- Y5Ni2Te in #69, neutral point defect O_{i}, simulation box of 32 atoms: GGA-PBEsol (remark: doubtful: it relaxed to a cell whose proportions differ from the given one's by over 8%) density of states within about 0.4 eV of the Fermi level 0.951 states/eV per atom
- LaNiIn in #189, (10-10)-oriented surface, slab thickness = 6.4 Å: GAM density of states within about 0.2 eV of the Fermi level 0.920 states/eV per atom
- MgCu2SiS2Se2 in #5, point defect N_{S}, substitution level 1/8: LDA (remark: doubtful: it includes the strain energy of another functional's geometry) substitution energy 1.07 eV
- Fe5Ge3 in #229: mBEEF net moment 1.19 μB/atom; vs observed: Fe5Ge3 (B8_2, P63/mmc): saturation moment per atom = 1 μB (0 K)
- TaTi4C5 in #87, (001)-oriented surface, slab thickness = 8.7 Å: r²SCAN+SOC theoretical band gap 0.00 eV
- TiSi2-type TiGe2, (110)-oriented surface, slab thickness = 4.3 Å: HSE12 theoretical band gap 0.00 eV; vs observed: bulk TiGe2 (Fddd): band gap = 0 eV (metallic, no gap)
- SnSi4C in #44, neutral point defect V_{Sn}, simulation box of 30 atoms: r²SCAN (remark: doubtful: the result may have an error that comes from the set-up or the analysis) mean outward shift of the defect site's first shell of neighbours 0.327 Å
- Ba4SbTe2Br in #139: LDA hole mass (harmonic mean over directions) 0.358 m_e
- Ba5Ca in #123, neutral point defect V_{Ba} (next to 8 Ba), Ca-rich limit, 24-atom supercell: HSE06 (remark: doubtful: it includes the strain energy of another functional's geometry) defect formation energy 1.13 eV
- Ti3Pt in #223, point defect Fe_{Ti}, substitution level 1/24: PBEsol+DMFT largest lasting moment of a d shell in the paramagnet 0.499 μB, largest instantaneous moment of a d shell 1.896 μB
- delafossite ScCuO2 in R-3m: HSE06 theoretical widest gap near the Fermi level 3.598 eV, theoretical gap between filled and empty levels 3.598 eV; vs observed: optical gap = 3.88 eV (3-layer polytype, powder, UV-vis absorption spectra)
- Hf2CN4 in #164, (10-11)-oriented surface, slab thickness = 14.2 Å: vdW-DF-C09 electron affinity 2.94 eV